{"compound": "ZrTiSn2S8", "space_group": "P3m1", "method": "LDA", "remark": "doubtful: it includes the strain energy of another functional's geometry", "E_form [eV atom⁻¹]": -1.02}
{"compound": "TiRuO4(010) surface", "space_group": "Cmmm", "system": "6.6 Å film", "method": "HSE06", "largest on-site spin moment [μ_B]": 0.995}
{"compound": "r-BN", "space_group": "R3m", "system": "two-dimensional (2D) nanosheet, 3 layers", "method": "LDA", "calculated band gap Eg [eV]": 4.05, "experiment": "BN (R3m): optical gap = 6.15 eV (film, 1 layer, 4 K, deep-UV reflectance contrast)"}
{"compound": "γ-TiAl", "space_group": "P4/mmm", "system": "(110) surface, 10.0 Å film", "method": "PBE", "average distance from each atom to its closest neighbor [Å]": 2.790, "slab thickness d between the centres of the outermost atoms [Å]": 7.918, "minimum interatomic distance [Å]": 2.776}